{"formula": "cubic SnAgLi2", "sg": "#216", "xc": "PET-MAD-S 1.6 (machine-learned potential)", "volume per atom [Å3/atom]": 17.5, "experiment": "volume 17.58 Å³/atom (diffraction)"}